Computed values

fcc Ir (space group Fm-3m) / DFT (PBE) / V/N: 14.4 Å3/atom [measured: volume 14.15 Å³/atom (diffraction)]
CsCl-type InRh / DFT (LDA) / average DOS within approximately ±0.2 eV of the Fermi level: 0.616 states/eV per atom / Fermi-surface average of vF: 4.016 10⁵ m/s
Sc4SeS3 (space group Pm-3m) / SCAN / average DOS within approximately ±0.4 eV of the Fermi level: 0.489 states/eV per atom
AgSn3 (space group P-3m1, #164) / AM05 / enthalpy of formation: 0.07 eV per atom